DFT results

Mg3(PO4)2-III was studied in DFT-r2SCAN, where its K_0 equals 106 GPa. Measurements on Mg3(PO4)2 (chopinite (Mg-sarcopside), Mg3(PO4)2-II, P21/c) find a bulk modulus of 81.6 GPa (powder, 300 K, synchrotron energy-dispersive XRD).
ZrBi2 [#58] was studied in r²SCAN+rVV10, where its K_0 equals 78 GPa.
AgIn3P2Te2 [P-4m2] was studied in r²SCAN+rVV10, where its K_0 equals 56 GPa.
TiCo6P4 [P-6m2] was studied in DFT-r2SCAN, where its K_0 equals 233 GPa.
BiZn4Cr3(P2O7)4 [#1] was studied in r²SCAN+U, where its K_0 equals 82 GPa.
AgAu3S2 [#166] was studied in DFT-r2SCAN, where its K_0 equals 40 GPa.
LiCaSb [#62] was studied in r²SCAN+rVV10, where its K_0 equals 39 GPa.
Within DFT-PBEsol, Zr2Zn3Al [#166] is found to have a K_0 of 119 GPa.
Within r²SCAN+rVV10, ScZr3 [#221] is found to have a K_0 of 81 GPa.
BaAg2Au3 [Cmcm] was studied in DFT-r2SCAN, where its K_0 equals 61 GPa.
MnPt11Ge24 [P2/m] was studied in DFT-r2SCAN, where its K_0 equals 124 GPa.
Within DFT-r2SCAN, Sc16O15 [#166] is found to have a K_0 of 181 GPa.